| Compound | Symmetry | observed | Method | Cell volume per atom [Å^3/atom] |
|---|---|---|---|---|
| PbInGaF6 | P312 | - | DFT-r2SCAN | 18.3 |
| Bi4Cu4S9 | Pnma, #62 | volume = 21.58 Å³/atom (diffraction) | DFT-r2SCAN | 21.4 |